Computed values

At the G₀W₀@r²SCAN level, hexagonal Na₃Sb (P6₃/mmc) (on the r2SCAN+rVV10 structure) shows a theoretical band gap of 1.5 eV. In the lab, Na3Sb (P63/mmc) shows a band gap of 1.1 eV (hexagonal, n-type photocathode).
At the DFT (PBEsol) level, orthorhombic C₃Fe₇ (Pnma) shows a lattice constant a of 4.449 Å, a lattice constant b of 6.754 Å and a lattice constant c of 11.561 Å. Experimentally, it has a = 4.537, b = 6.892, c = 11.913 Å (diffraction, on the paper's own axes).
According to LAK, monoclinic HfO2 (P21/c) (on the r2SCAN structure) has a theoretical least direct gap of 4.81 eV. Experimentally, it has a smallest direct gap of 5.61 eV (monoclinic, powder, 300 K, diffuse reflectance).
According to rVV10, Rh₂SnV (I4/mmm) has a lattice constant a of 4.109 Å and a lattice constant c of 7.453 Å. Experiment gives it a = 4.062, c = 7.291 Å (diffraction).